Computed values

PET-MAD-S 1.6 (machine-learned potential) predicts that an ultrathin sheet of As2Se3 (uniaxial strain of -0.8% parallel to the shortest primitive vector) (remark: doubtful: it relaxed to a cell whose proportions differ from the given one's by over 8%) has a lowest zone-centre optic mode frequency (negative when imaginary) of 22.67 cm-1.
PBEsol gives zincblende CdS (under an applied pressure of 4 GPa) (remark: without LO-TO splitting) a highest Γ-point phonon frequency of 258 cm-1. Measurements on CdS (F-43m) find a highest zone-centre phonon of 246 cm⁻¹ (film, 4.1 nm, 100 K, in situ resonant Raman).
PW91 predicts that Ag2AuI3 (#164) (remark: doubtful) has an average DOS within approximately ±0.2 eV of the Fermi level of 0.210 states/eV per atom.
LDA gives CdMnS2 (#8) (uniaxial strain ε = -1.6% along [010]) a maximum local spin moment of 4.461 μB.
GW (G0W0@PBE) gives InI (#63) (under an applied pressure of 3 GPa) a theoretical E_gap of 1.19 eV.
PBE+D3 predicts that Hg2SnF6 (#162) has a theoretical lowest direct bandgap of 1.114 eV.
PET-OMat-S (machine-learned potential) gives Ta5W2C7 (#166) (uniaxial strain ε = +1% along [1-100]) a strain-induced change in total energy of 1.519 meV/atom and an axial stress under uniaxial loading (tensile positive) of 4.122 GPa.
r2SCAN predicts that rhombohedral BiAlO3 (#161) has a theoretical E_gap of 3.30 eV.
PBE+D3 gives Al2TeSe (R3m) a stiffness matrix element C13 of 11.36 GPa, a stiffness matrix element C33 of 34.82 GPa, a stiffness matrix element C44 of 8.09 GPa and a νH of 0.262.
LDA predicts that WNb2 (#164) (ε_biax = +1% in the (0001) plane, all other strains zero) has an average DOS within approximately ±0.2 eV of the Fermi level of 0.970 states/eV per atom.
r2SCAN gives Zr2CSn MAX phase (P63/mmc) (+1.5% biaxial strain in the (0001) plane) an out-of-plane strain ε⊥ for the (0001) orientation of -0.965 %.
PBE predicts that Al3B2P2As3 (#160) ((11-20) plane strained biaxially by -1%) has a theoretical lowest direct bandgap of 0.586 eV.
PBEsol predicts that TeMoO6 (#99) (remark: without LO-TO splitting) has a highest Γ-point phonon frequency of 956 cm-1.
PBEsol predicts that Pb2HgSn2Te5 (#99) (under an applied pressure of 1 GPa) has a theoretical E_gap of 0.00 eV.
PBEsol gives NaHgSb (P63/mmc) a V/N of 28.5 Å³/atom.
PW91 predicts that WS3 (#191) has an average DOS within approximately ±0.4 eV of the Fermi level of 0.518 states/eV per atom.
PBEsol gives an ultrathin sheet of Ge2SSe3 a length of lattice vector a of 3.506 Å, a lattice constant b of 6.123 Å, a mean NN distance of 2.485 Å and a thickness excluding van der Waals radii of 3.049 Å.
PBE+D3(BJ) gives β-Ge3N4 ((0001) plane strained biaxially by +0.75%) a theoretical E_gap of 2.00 eV.
PBEsol+SOC gives an ultrathin sheet of NbSnS4 a work function Φ of 5.68 eV.
PBEsol gives HfSnGe2O8 (#35) ((001) plane strained biaxially by +2.25%) a theoretical E_gap of 1.58 eV.
HSE06@PBE gives MgCdSSe (#156) ((10-10) plane strained biaxially by +2.4%) a theoretical E_gap of 1.94 eV.
PBEsol gives Sn3GeO8 (#65) a ΔE vs. Immm order of -4.943 meV/atom.
PBEsol predicts that FePb2TaO6 (Fm-3m) (+1% biaxial strain in the (111) plane) (remark: doubtful) has a net magnetic moment μ of 0.50 μB per atom.
PBE predicts that MgAg2 (#227) (remark: doubtful: the k-mesh, or the interpolation on it, may be too coarse) has an average DOS within approximately ±0.4 eV of the Fermi level of 0.407 states/eV per atom.